Computed values

Crystal & Space group & System & observed & Functional & ω$_p$,intra [eV] \\
\hline
cubic SrVO$_3$ & Pm-3m, #221 & - & SrVO3 (Pm-3m): plasma energy = 2.42 eV (film, Drude fit to infrared ellipsometry) & r2SCAN, from the optical spectrum & 3.26 \\
tetragonal Ba$_{17}$O$_{16}$ & I4/m, #87 & - & - & r2SCAN, from the optical spectrum & 1.81 \\
trigonal Mg$_3$Zr$_9$C$_2$N$_{10}$ & P-3m1, #164 & wavelength: 555, thickness: 200 & - & PBEsol, from the optical spectrum & 4.82 \\
monoclinic iridium ditelluride & C2/m, #12 & - & IrTe2 (P-3m1): plasma energy = 4.84 eV (single crystal, in the basal plane, 300 K, reflectance) & r2SCAN, from the optical spectrum & 1.53 \\
PtAu2Al6 & I4/mmm & - & - & r2SCAN, from the optical spectrum & 7.68 \\
tetragonal TlCdO$_2$ & P4/mmm, #123 & - & - & r2SCAN, from the optical spectrum & 4.41 \\
tetragonal CaLaCu$_2$O$_4$ & I4/mmm, #139 & - & - & r2SCAN, from the optical spectrum & 3.68 \\
cubic AcTiO$_3$ & Pm-3m, #221 & - & - & r2SCAN, from the optical spectrum & 3.37 \\
tetragonal Pd$_3$PtAl$_4$ & I4/mmm, #139 & - & - & r2SCAN, from the optical spectrum & 7.73 \\
tetragonal Si$_3$C$_2$ & I4$_1$/amd, #141 & - & - & r2SCAN+rVV10, from the optical spectrum & 4.56 \\
trigonal Y$_2$NH$_2$ & P-3m1, #164 & - & - & r2SCAN+D4, from the optical spectrum & 3.72 \\
rhombohedral La$_3$Mg$_2$N$_4$ & R-3m, #166 & - & - & r2SCAN+rVV10, from the optical spectrum & 3.09 \\
monoclinic In$_2$SnTa$_2$O$_6$ & C2/m, #12 & - & - & r2SCAN+rVV10, from the optical spectrum & 5.02 \\
hexagonal Hf$_7$Ni$_3$ & P6$_3$mc, #186 & - & - & r2SCAN, from the optical spectrum & 1.66 \\
monoclinic Ba$_2$PbInO$_6$ & C2/m, #12 & - & - & r2SCAN+rVV10, from the optical spectrum & 1.91 \\
trigonal Rb$_3$C$_6$F$_2$ & P-3m1, #164 & - & - & r2SCAN, from the optical spectrum & 3.29 \\
monoclinic Tm$_5$S$_7$ & C2/m, #12 & - & - & r2SCAN+rVV10, from the optical spectrum & 2.58 \\
Mo8O15N & P1 & - & - & r2SCAN, from the optical spectrum & 2.45 \\
orthorhombic MgBi$_2$O & Pmna, #53 & - & - & r2SCAN, from the optical spectrum & 2.17 \\
trigonal Ti$_3$W$_4$Si$_4$N$_{13}$ & P-3m1, #164 & - & - & r2SCAN, from the optical spectrum & 2.68 \\
AuInAl & R-3m & - & - & r2SCAN, from the optical spectrum & 7.61 \\
tetragonal MgAuZn & P4/nmm, #129 & - & - & r2SCAN, from the optical spectrum & 7.52 \\
rhombohedral LaZnO & R-3m, #166 & - & - & r2SCAN, from the optical spectrum & 3.64 \\
orthorhombic Li$_2$Ca$_6$Sc$_4$O$_{11}$ & Pmmm, #47 & - & - & r2SCAN, from the optical spectrum & 0.92 \\
Mo3O7F2 & C2 & - & - & r2SCAN, from the optical spectrum & 4.18 \\
rhombohedral ZrTaC$_2$ & R-3m, #166 & - & - & r2SCAN, from the optical spectrum & 6.23 \\
orthorhombic Mg$_2$InGa$_4$ & Imm2, #44 & - & - & r2SCAN, from the optical spectrum & 4.71 \\
rhombohedral Ge$_2$Se$_3$ & R-3m, #166 & - & - & r2SCAN, from the optical spectrum & 4.11 \\
cubic MgHfNi$_4$ & F-43m, #216 & - & - & r2SCAN, from the optical spectrum & 3.41 \\
Y2BiO2 & I4/mmm & - & - & r2SCAN, from the optical spectrum & 4.84 \\
rhombohedral Sc$_{20}$Zr$_7$N$_{26}$ & R3m, #160 & wavelength: 555, thickness: 200 & - & PBEsol, from the optical spectrum & 3.90 \\
In3W5O15 & P4/mbm & - & - & r2SCAN, from the optical spectrum & 3.73 \\